First-principles data

Q: What does PBEsol give for In2LuY3Zn2 (space group I4mm)?
A: The longitudinal speed of sound in a polycrystal is 4.065 km/s, the transverse speed of sound in a polycrystal is 2.299 km/s and the elastic Debye temperature is 266.8 K.

Task: estimate the PBEsol result for half-Heusler BiPdSc (space group F-43m).
Answer: longitudinal speed of sound in a polycrystal 4.123 km/s, transverse speed of sound in a polycrystal 2.138 km/s and elastic Debye temperature 253.9 K

Q: What does r2SCAN give for CdGe2MgP4 (space group I-4)?
A: The longitudinal speed of sound in a polycrystal is 5.705 km/s, the transverse speed of sound in a polycrystal is 3.144 km/s and the elastic Debye temperature is 371.1 K.

Q: What does SevenNet-0 (machine-learned potential) give for CoPd3Si8 (space group Pm-3m)?
A: The longitudinal speed of sound in a polycrystal is 5.339 km/s, the transverse speed of sound in a polycrystal is 1.907 km/s and the elastic Debye temperature is 258.4 K.

Q: What does r2SCAN give for Na2Tl2Se5S (space group Cm) (remark: doubtful: it relaxed to a cell whose proportions differ from the given one's by over 8%)?
A: The longitudinal speed of sound in a polycrystal is 2.502 km/s, the transverse speed of sound in a polycrystal is 1.366 km/s and the elastic Debye temperature is 147.9 K.

Q: What does PBEsol give for Ca4Ir2PdPtZn2 (space group Cm)?
A: The longitudinal speed of sound in a polycrystal is 4.138 km/s, the transverse speed of sound in a polycrystal is 2.146 km/s and the elastic Debye temperature is 263.0 K.

Task: estimate the SevenNet-l3i5 (machine-learned potential) result for CGe3Si2 (space group Imm2) (remark: doubtful: it relaxed to a cell whose proportions differ from the given one's by over 8%).
Answer: longitudinal speed of sound in a polycrystal 5.076 km/s, transverse speed of sound in a polycrystal 2.600 km/s and elastic Debye temperature 329.8 K

Task: estimate the PBEsol result for Sc2Hf2O7 (space group Fd-3m).
Answer: longitudinal speed of sound in a polycrystal 6.425 km/s, transverse speed of sound in a polycrystal 3.505 km/s and elastic Debye temperature 511.2 K

Task: estimate the PET-OMAD-S (machine-learned potential) result for RuTiVW (space group F-43m).
Answer: longitudinal speed of sound in a polycrystal 5.492 km/s, transverse speed of sound in a polycrystal 2.748 km/s and elastic Debye temperature 378.8 K

Task: estimate the PET-OMat-S (machine-learned potential) result for AuSc3 (space group Pm-3n).
Answer: longitudinal speed of sound in a polycrystal 3.707 km/s, transverse speed of sound in a polycrystal 1.398 km/s and elastic Debye temperature 170.9 K

Task: estimate the PBEsol result for Ge4MoSi4Ti2W (space group C222).
Answer: longitudinal speed of sound in a polycrystal 6.435 km/s, transverse speed of sound in a polycrystal 3.804 km/s and elastic Debye temperature 516.6 K

Q: What does r2SCAN give for Nb6PdPt (space group Pm-3)?
A: The longitudinal speed of sound in a polycrystal is 5.589 km/s, the transverse speed of sound in a polycrystal is 2.887 km/s and the elastic Debye temperature is 372.3 K.

Q: What does MACE-MPA-0 (machine-learned potential) give for Ba2S6TiZr (space group Fm-3m)?
A: The longitudinal speed of sound in a polycrystal is 5.068 km/s, the transverse speed of sound in a polycrystal is 2.821 km/s and the elastic Debye temperature is 324.2 K.

Q: What does r2SCAN give for rocksalt tin antimonide (space group Fm-3m) (remark: doubtful)?
A: The longitudinal speed of sound in a polycrystal is 3.954 km/s, the transverse speed of sound in a polycrystal is 2.322 km/s and the elastic Debye temperature is 249.8 K.
In experiments on SnSb (rhombohedral, incommensurately modulated superlattice, R-3m), the Debye temperature is 208 K (calorimetric, specific heat).

Task: estimate the PBEsol result for Au3NbSSe2Te (space group Cm).
Answer: longitudinal speed of sound in a polycrystal 2.859 km/s, transverse speed of sound in a polycrystal 1.595 km/s and elastic Debye temperature 176.5 K

Task: estimate the r2SCAN result for Cd2Ir3Sr6Zn (space group Cm).
Answer: longitudinal speed of sound in a polycrystal 2.521 km/s, transverse speed of sound in a polycrystal 1.206 km/s and elastic Debye temperature 123.5 K

Task: estimate the PBEsol result for L21 Fe2GaNb.
Answer: longitudinal speed of sound in a polycrystal 6.619 km/s, transverse speed of sound in a polycrystal 3.666 km/s and elastic Debye temperature 524.4 K

Task: estimate the PBEsol result for As3Ca2Mn2PRh2 (space group C2) (remark: doubtful: it relaxed to a cell whose proportions differ from the given one's by over 8%).
Answer: longitudinal speed of sound in a polycrystal 5.326 km/s, transverse speed of sound in a polycrystal 3.073 km/s and elastic Debye temperature 398.9 K

Task: estimate the PBEsol result for GeSiTi2Y2 (space group Imma).
Answer: longitudinal speed of sound in a polycrystal 5.601 km/s, transverse speed of sound in a polycrystal 3.105 km/s and elastic Debye temperature 378.4 K

Task: estimate the PBEsol result for Ga3AlSb3As (space group Pm).
Answer: longitudinal speed of sound in a polycrystal 4.311 km/s, transverse speed of sound in a polycrystal 2.443 km/s and elastic Debye temperature 269.0 K

Task: estimate the PET-MAD-S 1.6 (machine-learned potential) result for BaSrZn (space group F-43m).
Answer: longitudinal speed of sound in a polycrystal 2.003 km/s, transverse speed of sound in a polycrystal 0.948 km/s and elastic Debye temperature 91.42 K

Task: estimate the PET-OMat-S (machine-learned potential) result for InNi2 (space group Fd-3m).
Answer: longitudinal speed of sound in a polycrystal 4.461 km/s, transverse speed of sound in a polycrystal 2.010 km/s and elastic Debye temperature 280.1 K

Task: estimate the SevenNet-0+D3(BJ) (machine-learned potential) result for AlO6Pb2Ta (space group Fm-3m).
Answer: longitudinal speed of sound in a polycrystal 5.545 km/s, transverse speed of sound in a polycrystal 2.972 km/s and elastic Debye temperature 429.4 K

Q: What does PBEsol give for CuPdSc (space group Cmcm)?
A: The longitudinal speed of sound in a polycrystal is 4.940 km/s, the transverse speed of sound in a polycrystal is 2.342 km/s and the elastic Debye temperature is 311.9 K.

Q: What does PBEsol give for InMnSn (space group Pmmm)?
A: The longitudinal speed of sound in a polycrystal is 3.946 km/s, the transverse speed of sound in a polycrystal is 2.225 km/s and the elastic Debye temperature is 268.9 K.

Q: What does PBEsol give for antiperovskite rubidium auride oxide (space group Pm-3m)?
A: The longitudinal speed of sound in a polycrystal is 2.567 km/s, the transverse speed of sound in a polycrystal is 1.456 km/s and the elastic Debye temperature is 150.5 K.

Task: estimate the r2SCAN result for Al3P2As (space group Imm2).
Answer: longitudinal speed of sound in a polycrystal 7.332 km/s, transverse speed of sound in a polycrystal 4.192 km/s and elastic Debye temperature 500.8 K

Task: estimate the PET-MAD-S 1.6 (machine-learned potential) result for GeIrW (space group F-43m).
Answer: longitudinal speed of sound in a polycrystal 4.273 km/s, transverse speed of sound in a polycrystal 1.679 km/s and elastic Debye temperature 219.0 K

Task: estimate the PET-MAD-S 1.6 (machine-learned potential) result for AgCa2Sb (space group Fm-3m).
Answer: longitudinal speed of sound in a polycrystal 3.817 km/s, transverse speed of sound in a polycrystal 2.148 km/s and elastic Debye temperature 237.7 K

Task: estimate the PBEsol result for AgCo4ZnZr4 (space group C2/m).
Answer: longitudinal speed of sound in a polycrystal 5.091 km/s, transverse speed of sound in a polycrystal 2.250 km/s and elastic Debye temperature 302.6 K

Task: estimate the PBEsol result for ClI2Rb3 (space group Cmcm).
Answer: longitudinal speed of sound in a polycrystal 2.329 km/s, transverse speed of sound in a polycrystal 1.256 km/s and elastic Debye temperature 118.4 K

Task: estimate the r2SCAN result for Ga2La6NO (space group Fm-3m).
Answer: longitudinal speed of sound in a polycrystal 4.430 km/s, transverse speed of sound in a polycrystal 2.547 km/s and elastic Debye temperature 286.1 K